Calculations on Ag1 Al1 Cd1 Te3 in No. 8 with r²SCAN yield an electron effective mass of 0.13 m_e. With GGA-PBEsol, we obtain for Ru2 S6 Sr1 in No. 162 a bulk modulus of 100 GPa. With GGA-PBEsol, we obtain for Ba2 Bi1 O6 Ta1 in No. 12 (+1% uniaxial strain along [100]) a static dielectric constant of 74.5. Calculations on In1 Se1 Tl1 in No. 12 with r²SCAN yield a lattice constant a of 13.19 Å, a lattice constant b of 4.244 Å, a lattice constant c of 7.815 Å, a density of 7.235 g/cm³, a mean distance to the nearest neighbour of 2.890 Å and a β of the conventional cell of 123.3 °. With HSE, we obtain for Ca2OsBiO6 in R-3 (remark: doubtful: it includes the strain energy of another functional's geometry) a formation energy of -1.86 eV/atom. Calculations on Al3 In1 La4 Zn4 in No. 6 (-2.25% uniaxial strain along [100], other dimensions held) with HISS yield a density of states within about 0.4 eV of the Fermi level of 0.402 states/eV per atom, an energy relative to the unstrained cell of 4.426 meV/atom and a uniaxial stress, positive in tension of -2.755 GPa. Calculations on MgSc2Se4 (magnesium scandium selenide) in No. 111 with MS-B86bl yield an electron effective mass of 1.73 m_e. With MACE-MPA-0 (machine-learned potential), we obtain for Ag3 Ta5 in No. 12 (-0.8% biaxial strain in the (010) plane) a volume of 17.6 Å³/atom. Calculations on Cd3ZnSe2Te2 in R3m with HLE17 yield a calculated band gap of 1.10 eV. In experiments on unstrained O9 V4 (Pnma), the volume is 11.76 Å³/atom (diffraction). Calculations on O9 V4 in No. 62 (+0.5% uniaxial strain along [010]) with MACE-MPA-0 (machine-learned potential) yield a volume of 12.3 Å³/atom. With r²SCAN, we obtain for Ga1 Se2 Y3 in No. 71 (at 3 GPa) a longest distance from Se to its first shell of neighbours of 2.895 Å and a change in volume of -3.758 %. Calculations on Ti2Fe2Rh2InAl in P-4m2 with HSE03 (remark: doubtful) yield a calculated band gap of 0.81 eV. Calculations on Fe4 In1 Ti1 in No. 216 (+2.4% biaxial strain in the (111) plane) with GGA-PBEsol (remark: doubtful) yield a calculated band gap of 0.00 eV. Calculations on S1 Sn1 Te1 in No. 166 with HSE03+SOC yield a calculated band gap of 0.00 eV. With MS0, we obtain for F6 K2 Na1 Zn1 in No. 87 a density of states within about 0.2 eV of the Fermi level of 0.846 states/eV per atom. With PET-OMat-S (machine-learned potential), we obtain for Ag3 Br1 Se3 Te1 in No. 160 a shear modulus (Hill average) of 10.64 GPa, a Young's modulus (Hill average) of 28.51 GPa, an elastic constant C11 of 49.73 GPa, an elastic constant C12 of 25.10 GPa, an elastic constant C13 of 17.95 GPa and an elastic constant C33 of 46.78 GPa. With GGA-PBEsol, we obtain for Ge3 Nb1 O8 in No. 65 (on the lattice of Hf3NbO8) a density of states within about 0.4 eV of the Fermi level of 0.162 states/eV per atom. Calculations on Ni2Fe2Co2Pd in Cm (R3m order with 25% unlike pairs) with r²SCAN yield a density of states within about 0.4 eV of the Fermi level of 0.965 states/eV per atom, a spin polarisation near the Fermi level of -70.57 % and a largest spin moment on one atom of 2.874 μB. In experiments on Mg0.5Zn0.5O (alloy), the band gap is 4.5 eV (film). With evGW@r²SCAN, we obtain for ordered Mg0.5Zn0.5O in No. 122 (+1.5% biaxial strain in the (001) plane, other dimensions held) a calculated band gap of 4.91 eV. Calculations on Ge1 Mn2 O6 Zn1 in No. 146 with PET-OMat-S (machine-learned potential) yield a bulk modulus of 140 GPa. With MS-PBEl, we obtain for chalcopyrite silver aluminium sulfide an energy relative to the Ama2 structure of -107.6 meV/atom. With v2-sregTM, we obtain for Cr1 Fe5 Zn2 in No. 139 (remark: doubtful) a density of states within about 0.2 eV of the Fermi level of 0.511 states/eV per atom, a spin polarisation near the Fermi level of -29.73 % and a largest spin moment on one atom of 1.884 μB. Calculations on C4 Cr2 Nb1 Ta1 in No. 74 (Imma order with 62% unlike pairs) with HSE (remark: not the ground state; doubtful: it includes the strain energy of another functional's geometry) yield an energy relative to the P2/m order of 18.53 meV/atom. Calculations on Cd1 Mg2 O7 Zn4 in No. 160 with MACE-MPA-0 (machine-learned potential) yield a formation energy of -1.82 eV/atom. With HSE, we obtain for Cu4 Nb1 Ti4 W3 in No. 25 a calculated band gap of 0.00 eV. With MS0, we obtain for Pb3 Se2 Sn1 Te2 in No. 99 an electron effective mass of 0.32 m_e. With vdW-DF3-opt1, we obtain for CrAs2 in P-6m2 a lowest optical phonon at the zone centre (negative if imaginary) of 164.6 cm⁻¹. With HSE12s, we obtain for O5 Ti4 in No. 87 (+1% uniaxial strain along [001]) a volume of 9.9 Å³/atom. Calculations on ordered Hf0.5Ti1.5Sn in No. 164 (P-3m1 order with 57% unlike pairs) with PET-MAD-S 1.6 (machine-learned potential) yield an energy relative to the P-6m2 order of -73.78 meV/atom. With WC, we obtain for As1 In4 N2 P1 in No. 8 (remark: doubtful: it includes the strain energy of another functional's geometry) a formation energy of 0.03 eV/atom. Calculations on B1 C2 Ca3 Ga3 La6 in No. 12 (on the lattice of Ca3La6BC2Sn3) with MS1 yield a calculated band gap of 0.00 eV. Calculations on Be12Ta in I4/mmm with GGA-PBEsol yield a formation energy of -0.14 eV/atom.